DFT results

revTPSS run on orthorhombic TiZrLu2O7 [Imma, no. 74] finished: volume = 11.8 Å³ per atom
PBEsol+D3(BJ) run on cubic AlLuF6 [Fm-3m, no. 225] finished: volume = 15.2 Å³ per atom
DFT (PBEsol) run on monoclinic ordered BiPTe0.25S0.75 [Pm, no. 6] finished: volume = 23.1 Å³ per atom
Buckingham (force field) run on orthorhombic TiO2 [Pnma, no. 62] (remark: doubtful: it relaxed to a cell whose proportions differ from the given one's by over 8%) finished: volume = 17.2 Å³ per atom [measured: TiO2 (P42/mnm): volume = 10.41 Å³/atom (diffraction)]
DFT (r2SCAN) run on cubic Al8Pt7Ru [Pm-3m, no. 221] finished: volume = 14.2 Å³ per atom
PET-MAD-S 1.6 (machine-learned potential) run on chalcopyrite ZnGeAs2 finished: volume = 22.6 Å³ per atom [measured: volume = 22.40 Å³/atom (diffraction)]
DFT (r2SCAN) run on monoclinic Cu5Ag4 [C2/m, no. 12] finished: volume = 14.1 Å³ per atom
PET-OMAD-S (machine-learned potential) run on monoclinic VCsCl6 [C2/m, no. 12] finished: volume = 29.5 Å³ per atom
DFT (PBEsol) run on monoclinic Tl2MgSiTeSe3 [Cm, no. 8] finished: volume = 27.0 Å³ per atom
DFT-LDA run on tetragonal SnCs2Br2I2 [I4/mmm, no. 139] finished: volume = 42.0 Å³ per atom
hybrid DFT (HSE06) run on tetragonal Pb2OF2 [P42/nmc, no. 137] finished: volume = 19.9 Å³ per atom [measured: volume = 19.02 Å³/atom (diffraction)]
MACE-MPA-0 (machine-learned potential) run on orthorhombic SnMo5 [Cmmm, no. 65] finished: volume = 16.5 Å³ per atom